Simulation summary

compound & symmetry & case & functional & remark & result & measured \\
\hline
Ru2NiAg & R-3m, rhombohedral & on the lattice of Ru2NiCu & GGA-PBE & - & DOS within ~0.2 eV of EF 1.170 states/eV per atom; average vF 3.409 10⁵ m/s & - \\
Mn2CoSn & F-43m, cubic & - & MACE-MPA-0 (machine-learned potential) & - & enthalpy of formation 0.03 eV per atom & - \\
LaTiAl2O6 & R32, rhombohedral & - & MACE-MPA-0 (machine-learned potential) & - & mean atomic volume 10.4 Å³/atom & - \\
ZrWAg2S4 & P3m1, trigonal & at 1.5 GPa & PBE+D3(BJ) & - & ΔV/V -1.722 % & - \\
Mo2Se3Te & P3m1 & +0.5% biaxial strain in the (0001) plane & LDA & - & theoretical band gap Eg 0.51 eV & Mo2Se3Te (alloy, P63/mmc): optical gap 1.42 eV (1 layer, photoluminescence peak) \\
SrSnSe2 & Fd-3m & - & GGA-PBE & - & average electron effective mass 0.26 m_e & - \\
CoNi3Si4 & Pm, monoclinic & +2% uniaxial strain along [010] & CHGNet 0.3.0 (machine-learned potential) & doubtful: it relaxed to a cell whose proportions differ from the given one's by over 8% & mean atomic volume 12.0 Å³/atom & - \\
CuZnS2 & Pmc21 & -2.25% uniaxial strain along [100], other dimensions held & PBE+D3 & - & DOS within ~0.2 eV of EF 0.622 states/eV per atom & - \\
CdZnC2S6 & R-3, rhombohedral & - & r2SCAN+rVV10 & - & mean atomic volume 18.3 Å³/atom & - \\
TaNbSb2 & Cc, monoclinic & - & GGA-PBEsol & - & crystal density 10.39 g/cc; average nearest-neighbor distance 2.772 Å; a-axis lattice constant 10.46 Å; lattice constant b 10.46 Å; cell parameter along the c axis 6.582 Å; conventional unit cell angle β 113.4 ° & - \\
triiron silicide (Fe3Si) & Pm-3m, cubic & - & PET-OMat-S (machine-learned potential) & - & mean atomic volume 11.4 Å³/atom & Fe3Si (Fm-3m): volume 11.34 Å³/atom (diffraction) \\
KRbAu2 & Fm-3m, cubic & -2.4% biaxial strain in the (001) plane & r²SCAN & without LO-TO splitting & maximum zone-center phonon frequency (no LO-TO splitting) 110 1/cm & - \\
Ga5P3As2 & Imm2, orthorhombic & - & r²SCAN & - & theoretical minimum vertical band gap 1.681 eV & GaP0.6As0.4 (alloy, F-43m): smallest direct gap 2.16 eV (polycrystal, 1e+17 carriers per cm³, 300 K, electroreflectance) \\
HfTiN2 & P4/mmm & - & GGA-PBEsol & - & crystal density 10.09 g/cc; average nearest-neighbor distance 2.184 Å; a-axis lattice constant 3.096 Å; cell parameter along the c axis 4.368 Å; mean Ti-site bond distance (CN = 6) 2.188 Å & - \\
Rb2GeS3 & C2/m, monoclinic & +4.5% biaxial strain in the (001) plane, other dimensions held & GGA-PBEsol & - & strain-induced change in total energy 10.41 meV/atom; avg. in-plane stress (+ = tension) 1.307 GPa & - \\
WMo & Cmme, orthorhombic & -1.6% biaxial strain in the (001) plane & SevenNet-0 (machine-learned potential) & - & strain-induced change in total energy 6.099 meV/atom; avg. in-plane stress (+ = tension) -4.286 GPa & - \\
In2SbAs & P-4m2, tetragonal & - & GGA-PBE & - & mean atomic volume 32.8 Å³/atom & - \\
Sb2Se2Te & - & 2D form & GGA-PBE & - & wavenumber of the lowest-lying optical phonon at the Brillouin zone centre (negative if imaginary) 43.84 1/cm & - \\
ZrW & Cmmm, orthorhombic & on the lattice of ZrTa & GGA-PBE & - & theoretical band gap Eg 0.00 eV & - \\
HfSnS2Se2 & - & 2D form, +1% uniaxial strain in its plane, at right angles to a shortest lattice vector & MS2 & doubtful & electron affinity 6.16 eV & - \\
Ni3Fe & Fm-3m & - & r²SCAN & doubtful & DOS within ~0.2 eV of EF 1.016 states/eV per atom; near-EF spin polarization -68.85 % & - \\
FeTi2S4 & C2/m, monoclinic & +1% biaxial strain in the (001) plane & LDA & - & theoretical band gap Eg 0.00 eV & - \\
MgCuAl4O8 & F-43m, cubic & +1% uniaxial strain along [001] & GGA-PBEsol & - & total magnetic moment per atom 0.07 Bohr magnetons per atom & - \\
β-Ga2O3 & C2/m & +2% uniaxial strain along [010] & GGA-PBE & - & largest Ga–ligand distance in the first coordination shell 2.139 Å; average Poisson strain -0.540 % & - \\